[DFT (r2SCAN)] La3WO6Cl3(10-10) (P6_3/m): ionization energy = 6.83 eV
[DFT (r2SCAN)] Mn2Fe7Si3 (P-3m1), (10-12) surface: surface energy γ = 2.18 J/m2
[r²SCAN+rVV10] RhBi3 (Im-3): volumetric mass density = 10.77 g/cm³, atomization energy per atom = 3.54 eV/atom, density of states at the Fermi level = 0.06 per eV per atom [measured: RhBi3 (Pnma): density 11.34 g/cm³ (powder, 293 K, annealed at 250 C, immersion in CCl4)]
[HSEsol] NaCu3Sn2O6 (C2/m): calculated direct gap Eg^dir = 1.91 eV, calculated SOC-corrected band gap = 1.91 eV, volumetric mass density = 5.87 g/cm³, energy relative to the most stable decomposition products = -4 meV per atom [measured: NaCu3Sn2O6 (C2/c): band gap 2.2 eV (powder, diffuse reflectance at room temperature)]
[hybrid DFT (HSE06)] MgMnO3 (R3c): formation enthalpy = -2.10 eV/atom
[DFT (r2SCAN)] Cs15AgPd8I16Cl32(100) (Imm2): surface energy γ = 0.14 J/m2
[DFT (r2SCAN)] Sc3Ti2B4N3 (P6_3mc): V/N = 9.9 Å3/atom
[DFT (r2SCAN)] GaN(10-10): surface energy γ = 1.87 J/m2
[DFT (r2SCAN)] Cs2CaCl4(001) (I4/mmm): ionization energy = 6.45 eV
[a learned potential (on structures that it relaxed and DFT didn't)] MgNiMn3O8 (R-3m), ion: Cu, by: interstitial, directions: 1: copper interstitial migration energy along the most favorable pathway (machine-learning potential) = 1.53 eV
[DFT (r2SCAN)] LuAgSe2 (Pnma): volumetric mass density = 7.47 g/cm³, energy relative to the most stable decomposition products = 4 meV per atom, atomization energy per atom = 4.42 eV/atom [measured: LuAgSe2 (orthorhombic, AgErSe2 type, P212121): density 7.64 g/cm³ (X-ray density)]
[r²SCANh] Ba6SrZnSn8O24 (Amm2): calculated electronic band gap = 2.60 eV
[the study of doping limits (r²SCAN+rVV10, against HSE06's band edges)] Li2TlZn4GaS8 (P-42m): p-type pinning energy relative to the VBM = 0.95 eV, n-type Fermi-level pinning position below the conduction band edge = 1.05 eV, doping limit (lesser of n-type and p-type) = 0.95 eV
[r²SCAN+rVV10] W2Tc2O13 (P-1): net magnetization = 0.00 μB per atom
[DFT (r2SCAN)] NiIn8Te6 (Fm-3m): volumetric mass density = 6.01 g/cm³, energy relative to the most stable decomposition products = 189 meV per atom, atomization energy per atom = 2.73 eV/atom, density of states at the Fermi level = 0.39 per eV per atom
[the study of adsorption in HSE06 (starting from r²SCAN's structures)] Zr2AlSi3(102) (Amm2): H adsorption energy (HSE06) = -1.07 eV
[r²SCAN+rVV10] Ba5NiBi2 (Pnnm): formation enthalpy = -0.66 eV/atom
[r²SCAN+rVV10] NiTe3 (P-3m1): modulus of rigidity (G) = 23 GPa, Young's modulus E = 58 GPa
[DFT (r2SCAN)] CuMo2N3 (P-6m2): V/N = 10.7 Å3/atom
[RPBE] Zr11WC12 (C2/m), slab: large: RPBE adsorption energy of H = -0.42 eV
[hybrid DFT (HSE06)] BaSrAl2Ge2N6 (Pc): V/N = 13.4 Å3/atom
[r²SCAN, without spin-orbit coupling, at 300 K] CaMg2AsP (P2/c): electron DOS mass = 1.64 m0, hole density-of-states effective mass = 0.62 m0
[DFT (r2SCAN)] NaNb2O5 (Cmcm) (remark: with most of the surface rearranged): average surface energy of the equilibrium crystal shape = 0.78 J/m2, Wulff area fraction of the main facet family = 23 %, equilibrium crystal shape (ECS) flatness = 1.25, elongation of the equilibrium crystal habit = 1.02, Wulff shape sphericity Ψ = 0.94, 5 nm particle formation energy = -2.612 eV/atom
[hybrid DFT (HSE06)] Hf2SnO6 (P42/mnm): calculated direct gap Eg^dir = 4.71 eV, volumetric mass density = 8.49 g/cm³, energy relative to the most stable decomposition products = 42 meV per atom
[DFT (r2SCAN)] Ni4Pt7(112) (P-1): surface energy γ = 1.70 J/m2
[hybrid DFT (HSE06)] Sr2Pb6La4V5S22 (P-1): calculated direct gap Eg^dir = 0.79 eV
[r²SCAN+rVV10] Hg9Cd9Zn2Te4S16 (P-4), neutral Cd vacancy defect (Vac_{Cd}): ΔM_tot per vacancy = 0.00 μB
[DFT (r2SCAN)] TiTaN2(10-11) (P-6m2): surface energy γ = 2.60 J/m2
[r²SCAN+rVV10] LaZnSbO (P4/nmm): formation enthalpy = -1.96 eV/atom
[DFT (PBEsol)] HfNbC2 (R-3m): V/N = 11.6 Å3/atom
[the study of a defect (r²SCAN+rVV10, along one configuration coordinate)] CdBe3S4 (I-42m), S-site P (P_{S}): room-temperature linewidth of the acceptor emission band = 0.40 eV, total Huang-Rhys (HR) factor of the defect centre = 8.2
[hybrid DFT (HSE06)] RbBiO3 (R-3): net magnetization = 0.00 μB per atom